C11: calculated and measured

tysonite LaF3 (P-3c1)
- lab: 180 GPa (single crystal, 298 K)
- calculated, r²SCAN: 180 GPa

strontiofluorite (SrF2)
- lab: 124 GPa (single crystal)
- lab: 121.6 GPa (300 K, ultrasonic pulse-echo)
- lab: 123.5 GPa (fluorite, single crystal, 300 K, ultrasonic)
- lab: 124.8 GPa (298 K, ultrasonic pulse superposition)
- calculated, GGA-PBEsol: 125.5 GPa
- calculated, r²SCAN: 128 GPa
- calculated, PBE0: 124 GPa

cubic BaF2 (Fm-3m)
- lab: 89.1 GPa (300 K)
- lab: 91.99 GPa (single crystal, 298 K)
- lab: 90 GPa (300 K)
- lab: 89.15 GPa (fluorite, single crystal, 300 K, ultrasonic)
- calculated, LDA: 106 GPa
- calculated, GGA-PBEsol: 96.64 GPa
- calculated, GGA-PBE: 86.69 GPa

V (Im-3m)
- lab: 228 GPa (cubic, single crystal, 293 K)
- lab: 228.7 GPa (cubic, single crystal, 300 K)
- calculated, r²SCAN: 278.7 GPa
- calculated, GGA-PBEsol: 294 GPa
- calculated, LDA: 313.9 GPa

wurtzite ZnS (P63mc)
- lab: 122 GPa (single crystal, ultrasonic)
- calculated, GGA-PBEsol: 126.6 GPa
- calculated, PBE0: 124 GPa
- calculated, LDA: 137.8 GPa

alpha-quartz-type GaAsO4
- lab: 59.3 GPa (by Brillouin spectroscopy, on a single crystal)
- lab: 59.32 GPa (single crystal, Brillouin spectroscopy)
- calculated, HSE06: 54.7 GPa
- calculated, LDA: 51.3 GPa
- calculated, GGA-PBE: 52.5 GPa

perovskite KTaO3
- lab: 393.6 GPa
- calculated, PBE0: 468 GPa
- calculated, revPBE+D3: 430 GPa
- calculated, r²SCAN: 462.1 GPa

alpha-CO
- lab: 2.41 GPa (α, 61 K, ultrasonic)
- calculated, PBEsol+D3: -4.03 GPa
- calculated, LDA: -0.06 GPa
- calculated, BEEF-vdW: 5.68 GPa

ceria (CeO2)
- lab: 403 GPa (Brillouin scattering)
- calculated, LDA: 375 GPa
- calculated, r²SCAN: 363.9 GPa
- calculated, HSE06: 402 GPa

Remeika phase Ca3Rh4Sn13
- lab: 139.1 GPa (ternary stannide, 200 K)
- calculated, r²SCAN: 138 GPa

rock-salt CoO (Fm-3m)
- lab: 261.23 GPa (single crystal, 298 K)
- lab: 261.2 GPa (rock salt, single crystal)
- lab: 260 GPa (298 K)
- lab: 255.6 GPa
- calculated, r²SCAN: 406.8 GPa
- calculated, PET-OMat-S (machine-learned potential): 257.7 GPa

rock-salt ZrN (Fm-3m)
- lab: 471 GPa (rock salt)
- calculated, HSE06: 577 GPa
- calculated, PBE0: 587 GPa
- calculated, GGA-PBEsol: 589.3 GPa